Computed values

We ran LDA on RuPBr in P-6m2, No. 187 (1.5 GPa) and found that its near-Fermi-level density of states (DOS, window half-width ≈ 0.2 eV) is 1.053 states/eV per atom, its DOS spin polarization near E_F is -15.78 % and its maximum local spin moment is 1.330 μ_B.
When K2ZnZrO4 in F-43m, No. 216 is calculated with PBE0@PBE, the theoretical energy band gap is 4.24 eV.
When Mg3Ni3As4 in P-43m, No. 215 is calculated with revTPSS (remark: doubtful), the near-Fermi-level density of states (DOS, window half-width ≈ 0.2 eV) is 0.508 states/eV per atom.
When NbAs2 in I4/mmm, No. 139 is calculated with MACE-MPA-0 (machine-learned potential), the single-crystal elastic constant C44 is 72.09 GPa, the isotropic Poisson ratio (VRH) is 0.279, the longitudinal wave velocity of the polycrystalline aggregate is 6.037 km/s, the transverse wave speed c_T in a polycrystalline solid is 3.344 km/s and the Debye temperature Θ_D from the average sound velocity is 431.9 K.
We ran r²SCAN on Rb2LiSbI6 in Fm-3m, No. 225 and found that its V/N is 42.5 A^3/atom.
When Sn2GeSi in R3m is calculated with GFN1-xTB (tight binding), the V/N is 27.7 A^3/atom.
We ran PBE+D3(BJ) on WAsI in P-6m2, No. 187 (3 GPa) and found that its (V − V_0)/V_0 is -3.331 %.
When Ba3Al2TiO8 in Cm (-0.5% biaxial strain in the (001) plane) is calculated with GGA-PBEsol, the E_strain is 0.403 meV per atom and the mean in-plane normal stress in the tension-positive convention is -0.767 GPa.
We ran GGA-PBEsol on VTaC2 in P-6, No. 174 (10 GPa) and found that its lattice parameter along the a axis is 4.906 Å, its unit-cell parameter c is 5.805 Å, its calculated density is 10.53 g/cm^3, its avg. NN distance r_NN is 2.036 Å, its shortest center-to-vertex distance in the V coordination polyhedron is 1.988 Å and its maximum first-shell V–neighbour separation r_max is 2.063 Å.
We ran GGA-PBEsol on Mg3ZnO4 in P3m1, No. 156 (+1.5% isotropic strain within the (11-20) plane) and found that its V/N is 12.1 A^3/atom.
We ran PET-OMat-S (machine-learned potential) on GeSi2 in Cm, No. 8 (-0.75% isotropic strain within the (001) plane) and found that its E_strain is 1.198 meV per atom and its mean in-plane normal stress in the tension-positive convention is -1.182 GPa.
We ran PET-OMat-S (machine-learned potential) on V2SeP in P-6m2, No. 187 and found that its shear modulus (VRH average) is 91.64 GPa, its Young's modulus E in the Hill approximation is 224.5 GPa, its single-crystal elastic constant C11 is 201.2 GPa, its single-crystal elastic constant C12 is 68.52 GPa, its single-crystal elastic constant C13 is 113.9 GPa and its single-crystal elastic constant C33 is 264.7 GPa.
We ran PET-OMat-S (machine-learned potential) on ScTaP2Cl2 in R-3m, No. 166 and found that its heat of formation is -0.54 eV atom⁻¹.
We ran GGA-PBE on Li2TiWO6 in R3, No. 146 (ε_[0001] = -2.25%, uniaxial) and found that its V/N is 10.2 A^3/atom.
When TiTaPt2Si4 in P2/m, No. 10 is calculated with GGA-PBEsol (remark: doubtful: it includes the strain energy of another functional's geometry), the heat of formation is -0.58 eV atom⁻¹.
We ran WC on BiSbAs2O10 in P-1, No. 2 (-1% isotropic strain within the (100) plane) and found that its E_strain is 0.957 meV per atom and its mean in-plane normal stress in the tension-positive convention is -1.093 GPa.
We ran PET-OMat-S+D3(BJ) (machine-learned potential) on InGaS2 in P-6m2 and found that its V/N is 23.8 A^3/atom.
We ran revPBE+D3(BJ) on B3As2Sb in Imm2 (on the lattice of B3P2Sb) and found that its shear modulus (VRH average) is 136.8 GPa, its Young's modulus E in the Hill approximation is 335.2 GPa, its isotropic Poisson ratio (VRH) is 0.225, its longitudinal wave velocity of the polycrystalline aggregate is 7.712 km/s and its transverse wave speed c_T in a polycrystalline solid is 4.593 km/s.
When Y2Ni2O3S3 in P-4m2, No. 115 is calculated with GGA-PBEsol, the lattice parameter along the a axis is 3.641 Å, the unit-cell parameter c is 10.96 Å, the calculated density is 5.022 g/cm^3 and the avg. NN distance r_NN is 2.143 Å.
We ran PW91 on HfTi3N4 in R-3m, No. 166 and found that its near-Fermi-level density of states (DOS, window half-width ≈ 0.2 eV) is 0.390 states/eV per atom.
In the lab, Si2N2O (Cmc21) shows a = 8.872, b = 5.492, c = 4.849 Å (diffraction, on the paper's own axes). In the lab, Si2N2O (sinoite, Cmc21) at ambient pressure shows a density of 2.84 g/cm³ (calculated from X-ray cell). When sinoite (Si2N2O) (8 GPa) is calculated with GGA-PBEsol, the lattice parameter along the a axis is 8.740 Å, the b lattice parameter is 5.338 Å, the unit-cell parameter c is 4.765 Å, the calculated density is 2.993 g/cm^3, the avg. NN distance r_NN is 1.659 Å and the shortest center-to-vertex distance in the O coordination polyhedron is 1.625 Å.
We ran GGA-PBEsol on FeNiB in Fmmm, No. 69 (ε_[001] = +1.5%, uniaxial) and found that its V/N is 8.6 A^3/atom.
When Ga7InAs8 in Pm, No. 6 is calculated with r²SCAN, the average nearest-neighbor distance at the 4-coordinate In site is 2.609 Å.
We ran GGA-PBE on ScInN2 in C2/m, No. 12 (remark: doubtful) and found that its CBM effective mass is 0.43 m₀.